Computed values

Mn4AgAu3Cu4Al4 [#215] was studied in DFT-PBEsol, where its largest on-site spin moment equals 3.523 μB, its E_MAE (easy axis > 0) equals 0.000 meV per atom, its MAE density (easy axis if positive) equals 0.000 MJ/m³, its orbital part of the moment on the most strongly magnetic element equals 0.007 μB and its ΔE_mix vs. F-43m MnAuCuAl and F-43m MnAgCuAl equals 1.282 meV per atom.
Within r²SCAN+rVV10, K3NaFeCl6 [R-3c] is found to have a largest on-site spin moment of 3.625 μB.
Within LDA+U, NiRe2O8 (nickel(II) perrhenate) [#164] is found to have a largest on-site spin moment of 1.688 μB.
ilmenite-type sodium manganese trichloride was studied in DFT (LDA), where its largest on-site spin moment equals 4.303 μB.
Within r²SCAN+rVV10, MgMoF6 [C2/m] is found to have a largest on-site spin moment of 1.258 μB.
Within r²SCAN+D3(BJ), Ti3VO8 [#10] is found to have a largest on-site spin moment of 0.868 μB.
Within r²SCAN-L, substitutional As on the Se site (AsSe) in YAgSSe [#4] (1 out of 8) is found to have a largest on-site spin moment of 0.164 μB.
Within r²SCAN+D3(BJ), La6IrO12 [R-3] is found to have a largest on-site spin moment of 1.396 μB.
Within DFT-PBEsol, the DyCuOSe (101) surface [#129] (3.5 Å thick film) (remark: not the ground state; doubtful: differences from other cells or methods may come from unequal k-meshes, smearings or other settings) is found to have a largest on-site spin moment of 4.656 μB.
MnIn2GeO6 [#146] was studied in DFT (LDA), where its largest on-site spin moment equals 4.706 μB.
Within hybrid DFT (HSE06), H2MnOCl2 [#62] is found to have a largest on-site spin moment of 4.408 μB.
TlCrF6 [R-3] was studied in TASK, where its largest on-site spin moment equals 2.999 μB.
Within HSEsol, substitutional vanadium on the Sn site in HfSnSe4 [#164] (1 out of 6) is found to have a largest on-site spin moment of 1.512 μB.
The (110) surface of Fe4PtNi [Pmmm] (6.2 Å film) was studied in DFT-PBEsol, where its largest on-site spin moment equals 2.917 μB.
Within rev-vdW-DF2, a sheet of CrClBr2 [C2/m] (1 layer) is found to have a largest on-site spin moment of 2.884 μB.
Within HISS, Mo3VSe8 [#187] is found to have a largest on-site spin moment of 1.287 μB.
Within DFT (r2SCAN), Cu4MnSi2S7 [#1] is found to have a largest on-site spin moment of 4.302 μB.
Within DFT (r2SCAN), a two-dimensional (2D) nanosheet of NiTa2F12 [#2] (1-layer-thick film) is found to have a largest on-site spin moment of 1.776 μB.
Substitutional Nb on the Sn site (NbSn) in ordered Mg1.5Cd0.5SnO4 [#12] (1 out of 4) was studied in DFT (r2SCAN) (remark: doubtful: differences from other cells or methods may come from unequal k-meshes, smearings or other settings), where its largest on-site spin moment equals 0.528 μB.
the Cs2NaMnH6 (11-20) surface [#164] (12.4 Å thick film) was studied in optB86b-vdW, where its largest on-site spin moment equals 2.157 μB.
double perovskite Ca2CoTeO6 was studied in DFT (r2SCAN), where its largest on-site spin moment equals 2.636 μB. Measurements on it find an ordered moment of 2.37 μB (for Co, 2.2 K, neutron powder diffraction).
Within DFT-PBEsol, cubic perovskite potassium vanadium trifluoride (remark: not the ground state) is found to have a largest on-site spin moment of 2.349 μB.
Within DFT-PBEsol, K2AuMnBr6 [P-1] is found to have a largest on-site spin moment of 3.708 μB.
Li3UO4 [#139] was studied in TASK, where its largest on-site spin moment equals 1.156 μB.
MgCoCrS4 [#74] was studied in r²SCAN+rVV10, where its largest on-site spin moment equals 2.842 μB.
Within TM, BaCoSeSO8 [#8] is found to have a largest on-site spin moment of 2.669 μB and a median energy of optical transitions of 10.11 eV.
Within SCAN+rVV10, DyVO4 (dysprosium orthovanadate) [#88] is found to have a largest on-site spin moment of 4.908 μB. Experimentally, DyVO4 (phase not stated) has an ordered moment of 8.6 μB (for Dy, 1.5 K, neutron diffraction).
the VRuO3 (010) surface [#2] (4.2 Å thick film) was studied in DFT-PBEsol, where its largest on-site spin moment equals 0.000 μB.
CrPSe4 [P-1] was studied in DFT (LDA), where its largest on-site spin moment equals 3.125 μB.
Within hybrid DFT (HSE06), substitutional Re on the Zn site (ReZn) in ilmenite-type zinc tin trioxide [#148] (1 out of 8) (remark: doubtful: differences from other cells or methods may come from unequal k-meshes, smearings or other settings) is found to have a largest on-site spin moment of 1.808 μB.
Substitutional Cd on the Mn site (CdMn) in BaMnFeAs2 [#119] (1 out of 5) was studied in DFT (r2SCAN), where its largest on-site spin moment equals 3.888 μB.
Within DFT-PBEsol, the HNiOCl (11-20) surface [#186] (6.6 Å thick film) is found to have a largest on-site spin moment of 1.530 μB.